## Al₄SnO₈ [C2/m, #12], lead dopant on an aluminum site (6-fold site), doped with 25% lead
DFT-PBEsol results
lattice parameter a: 12.22 Å
length of lattice vector b: 3.054 Å
cell length c: 9.584 Å
average nearest-neighbor distance at the 6-coordinate dopant site: 2.353 Å
volume change per atom: 13.60 %

## 3R-NbSe₂ [R3m, #160], two-dimensional (2D) nanosheet, 3-layer
DFT (LDA) results
remark: doubtful: the result may have an error that comes from the set-up or the analysis
electron work function: 5.88 eV
experiment: NbSe2 (P63/mmc): work function = 5.9 eV

## ordered Sc₀.₈In₀.₂N [I4/mmm, #139]
PET-OMat-S (machine-learned potential) results
elastic stiffness constant C44: 135.5 GPa
Voigt-Reuss-Hill Poisson ratio ν_VRH: 0.216
longitudinal sound velocity vl (polycrystalline): 8.354 km s⁻¹
aggregate shear-wave velocity VS: 5.030 km s⁻¹
θD^el: 726.4 K

## (112̄0)-oriented ordered Ga₀.₅Al₀.₅N surface [P3m1, #156], 7.9 Å thick film
HSE06@PBE results
EA: 3.15 eV

## ordered KBr₀.₅Cl₀.₅ [P4/mmm, #123]
PET-MAD-S 1.6 (machine-learned potential) results
E_mix (ref. KCl and KBr, both Fm3̄m): 11.59 meV per atom

## (0001)-oriented Fe₂Mn surface [P3̄m1, #164], 17.9 Å thick film
DFT-PBE results
remark: not the ground state; doubtful
net spin moment: 0.43 μB per atom

## Mo, (110) film, about 9 Å thick, with W for the outermost Mo
DFT-PBE results
mean distance to the closest neighbouring atom: 2.684 Å
vertical distance between the top and bottom atoms: 6.587 Å
separation between a replacement atom and the closest atom in the rest of the thin film: 2.684 Å

## Hf3CN2 [P-3m1]
DFT-PBE results
near-Fermi-level density of states (DOS, window half-width ≈ 0.4 eV): 0.265 states/eV per atom

## (100)-oriented body-centered tetragonal ZnO surface, 11.2 Å thick film
HSE06@PBE results
EA: 4.59 eV
experiment: ZnO (P63mc): electron affinity = 4.35 eV (approximate)

## MnZn [Pm-3m], (110) surface, 8.3 Å film
DFT-PBEsol results
net spin moment: 1.55 μB per atom

## B12GeC2 [Cm]
DFT-PBE results
remark: doubtful: it includes the strain energy of another functional's geometry
E_mix (ref. B₄C and B₄Ge, both Cm): -35.53 meV per atom

## hcp Ru [P63/mmc], (10-10) surface, 4.7 Å film
DFT-PBE results
near-Fermi-level density of states (DOS, window half-width ≈ 0.2 eV): 1.529 states/eV per atom

## AlZr₂NbO₈ [I4̄, #82]
DFT-PBEsol results
calculated electronic band gap: 2.96 eV

## monoclinic InSe [C2/m, #12], two-dimensional (2D) nanosheet, 2-layer
PBE+D3(BJ) results
cleaving energy: 0.51 J/m²

## NiGa₂S₄, neutral vacant nickel site in a sheet, relative to the pure elements, supercell of 28 atoms
SevenNet-0+D3(BJ) (machine-learned potential) results
E_form: 1.13 eV

## (100)-oriented Cu₂GaBSe₄ surface [I4̄, #82], 5.3 Å thick film
DFT (LDA) results
mean distance to the closest neighbouring atom: 2.124 Å
film thickness (nucleus to nucleus): 5.668 Å
shortest interatomic distance: 1.865 Å

## TaWMo3 [Cm]
EAM (force field) results
lowest zone-center optical phonon frequency (negative if imaginary): 105.7 cm-1

## Ge₄SiC₃ [P3m1, #156]
PET-OMAD-S (machine-learned potential) results
mean atomic volume: 13.9 Å3/atom

## Co3Pd [Imm2], (100) surface, 5.1 Å film
DFT-PBEsol results
near-Fermi-level density of states (DOS, window half-width ≈ 0.2 eV): 1.250 states/eV per atom
spin polarisation in the vicinity of the Fermi level: -74.00 %
maximum site-projected spin moment: 1.998 μB

## CdSbS₂Br [C2/m, #12], neutral vacant bromine site, supercell size: 30 atoms
DFT (LDA) results
calculated largest Eg near the Fermi energy: 1.423 eV
calculated E_gap (HOMO-LUMO): 0.000 eV

## K₂TaSbO₆ [P4/mmm, #123], nitrogen dopant on an oxygen site (next to 1 Sb and 1 Ta), doped with 8.33% nitrogen
DFT (r2SCAN) results
net spin magnetic moment per cell: 1 μB
maximum site-projected spin moment: 0.551 μB

## A15 Mo₃Al, manganese dopant on an aluminum site, 1-in-8 replacement
DFT-PBE results
lattice parameter a: 4.968 Å
average nearest-neighbor distance at the 12-coordinate dopant site: 2.764 Å
volume change per atom: -0.148 %

## beta-GaAlO₃
PBE0@PBE results
calculated smallest direct gap: 5.571 eV
experiment: GaAlO3 (alloy, R-3c): band gap = 6.45 eV (film, XPS energy-loss onset)

## (010)-oriented ordered Ta₀.₅Nb₀.₅Al₃ surface [C2/m, #12], 9.6 Å thick film
DFT-PBE results
electron work function: 4.35 eV